First-principles data

Cu3 Pt1 Ta2 (space group #166) was studied in EAM (force field) (remark: without LO-TO splitting), where its highest Γ-point phonon frequency equals 348 cm-1. Hg1 S6 Zn5 (space group #21) was studied in GGA-PBEsol, where its low-frequency dielectric constant equals 10. Cd1 Mg1 O3 Zn1 (space group #156) (uniaxial strain ∥ [1-100]: +1.5%, transverse dimensions constant) was studied in r²SCAN, where its E_strain equals 1.488 meV/atom and its σ_uniaxial (tensile > 0) equals 2.558 GPa. Within HSE, Ba1 Ir2 Si2 (space group #139) (in the unit cell of BaCo₂Si₂) is found to have a DOS within ~0.2 eV of EF of 0.209 states/eV per atom. TiCoSi (space group P63mc) was studied in HSE, where its calculated electronic band gap equals 0.0 eV. Within PET-OMat-S (machine-learned potential), As2 Os3 (space group #164) (sheared by +4.5% between the [0001] and [11-20] axes) (remark: without LO-TO splitting) is found to have a highest Γ-point phonon frequency of 268 cm-1. Cd1 Pd1 Pt1 (space group #12) (in the unit cell of PtPdIn) was studied in r²SCAN, where its lowest zone-center optical phonon frequency (negative if imaginary) equals 81.49 cm-1. Within GGA-PBEsol, F3 Ge3 O4 P1 (space group #1) is found to have a compression modulus of 10 GPa. Mo1 Nb2 Zn1 (space group #123) was studied in SCAN (remark: doubtful), where its average Fermi velocity equals 4.071 10⁵ m/s. TiF (titanium monofluoride) (space group #166) was studied in PBEsol+DMFT, where its max. long-lived d moment (PM state) equals 0.086 μ_B, its maximum equal-time d-shell moment equals 1.551 μ_B and its quasiparticle mass enhancement equals 1.251. Within r²SCAN, HfO₂ (hafnium oxide) (space group #12) is found to have a cell volume per atom of 15 Å3/atom. In the lab, HfO2 (P21/c) shows a volume of 11.53 Å³/atom (diffraction). Al6 Cu1 La2 Si1 (space group #99) was studied in WC, where its cell volume per atom equals 19 Å3/atom. Within PET-OMAD-S+D3(BJ) (machine-learned potential), WMoSe4 (space group Cm) (at 2 GPa) is found to have a lowest zone-center optical phonon frequency (negative if imaginary) of 105.8 cm-1. Ag1 Al1 Mg2 Se4 (space group #121) (+2.4% (001) biaxial strain, out-of-plane dimension fixed) was studied in HISS, where its calculated electronic band gap equals 3.1 eV. Within HSE03, Pd3Cu (space group Pmmm) is found to have a calculated electronic band gap of 0.0 eV. Br1 H1 I1 Y1 (space group #186) (at p = 3 GPa) was studied in vdW-DF-cx, where its calculated direct band gap equals 3.142 eV. PbGeAs2 (space group I-42d) was studied in optB86b-vdW, where its cell volume per atom equals 26 Å3/atom. Within PET-OMat-S (machine-learned potential), As1 B4 N2 P1 (space group #156) is found to have a lowest zone-center optical phonon frequency (negative if imaginary) of 142.1 cm-1. Within DFT-LDA, WTe2 (space group R3m) is found to have a cell volume per atom of 24 Å3/atom. Within DFT-LDA, Ca2 Cd1 O3 (space group #164) is found to have a low-frequency dielectric constant of 15. infinite-layer SrCuO₂ (+1.6% (001) biaxial strain, out-of-plane dimension fixed) was studied in PBEsol+DMFT, where its max. long-lived d moment (PM state) equals 0.149 μ_B, its maximum equal-time d-shell moment equals 0.733 μ_B and its quasiparticle mass enhancement equals 1.496. Mg4P6Sb12S (space group I-43m) was studied in MS1, where its cell volume per atom equals 32 Å3/atom. Within HSE12, Ca1 Ge1 Zn1 (space group #216) is found to have a calculated electronic band gap of 0.0 eV. Al4 As1 N1 P2 (space group #38) was studied in GGA-PBEsol (remark: without LO-TO splitting), where its highest Γ-point phonon frequency equals 552 cm-1.